Simulation summary

According to PBEsol+DMFT, PtCo<sub>5</sub>Al<sub>6</sub> in Cmmm (at 4 GPa) has a largest screened d-shell local moment in the paramagnetic phase of 0.306 μ_B, a max. d-shell μ<sub>inst</sub> of 1.342 μ_B and a quasiparticle mass enhancement factor m*/m<sub>b</sub> of 1.569. According to HSE06, ordered LiSn<sub>0.5</sub>Ge<sub>0.5</sub>S<sub>2</sub> in Cm has a calculated band gap E<sub>g</sub> of 2.70 eV. According to PET-OMAD-S+D3(BJ) (machine-learned potential), C<sub>4</sub>Cl<sub>4</sub>S<sub>3</sub> in P-1 (at 2 GPa) has a cell volume per atom of 17.1 Å³ per atom. In experiments on C4Cl4S3 (P-1) at ambient pressure, the volume is 21.18 Å³/atom (180 K, diffraction). According to EAM (force field), Ag<sub>5</sub>Al<sub>4</sub> in Immm (-1.2% (010) biaxial strain) has a cell volume per atom of 16.6 Å³ per atom. At the HSE06 level, Co<sub>3</sub>Ni<sub>2</sub>Si<sub>5</sub> in P4/mmm shows a net magnetic moment μ of 0.28 μ_B/atom. According to PET-MAD-S 1.6+D3(BJ) (machine-learned potential), MgZn3Po4 in P-43m has a bulk elastic modulus of 40 GPa. According to r2SCAN, zinc monoselenide in Fm-3m (at 2 GPa) has a cell volume per atom of 18.3 Å³ per atom. Experimentally, ZnSe (F-43m) at ambient pressure has a volume of 22.55 Å³/atom (diffraction). According to LDA, PbCdSe<sub>2</sub> in P3m1 (at 2 GPa) has a calculated band gap E<sub>g</sub> of 0.71 eV. At the rVV10 level, C<sub>6</sub>H<sub>12</sub>O<sub>6</sub>Re<sub>2</sub>S<sub>2</sub> in P-1 (at 8 GPa) (remark: doubtful) shows a m<sub>e</sub>* of 1.90 m_e. According to HSE06+D3, ordered Hf<sub>0.5</sub>Zr<sub>0.5</sub>S<sub>1.75</sub>Se<sub>0.25</sub> in P3m1 (+1% strain applied along the [0001] axis) has a m<sub>e</sub>* of 0.64 m_e. According to LDA, ordered MgS<sub>0.125</sub>Se<sub>0.875</sub> in P3m1 (remark: doubtful: it includes the strain energy of another functional's geometry) has an E<sub>form</sub> of -1.27 eV atom⁻¹. At the TASK level, ScCr<sub>2</sub>Si<sub>2</sub> in I4/mmm (with the lattice vectors of SmCr<sub>2</sub>Si<sub>2</sub>) (remark: doubtful) shows an electron spin polarization in an energy window around E<sub>F</sub> of 9.72 %. At the HSE06 level, Hf<sub>2</sub>MnCo<sub>3</sub> in R-3m (-1.5% (0001) biaxial strain) shows a net magnetic moment μ of 0.95 μ_B/atom. At the HLE16 level, TiNiGe half-Heusler (+2.4% strain applied along the [111] axis) shows a m<sub>e</sub>* of 0.81 m_e. At the HSE06 level, Ca<sub>2</sub>CdPBi in Cmc2<sub>1</sub> (-2.25% strain applied along the [100] axis) shows a calculated minimum direct band gap of 0.644 eV, an E(ε) − E(0) of 3.871 meV/atom and a uniaxial normal stress (compression negative) of -1.964 GPa. At the PBEsol level, ZrRhGa in Pnma shows an E<sub>form</sub> of -0.82 eV atom⁻¹.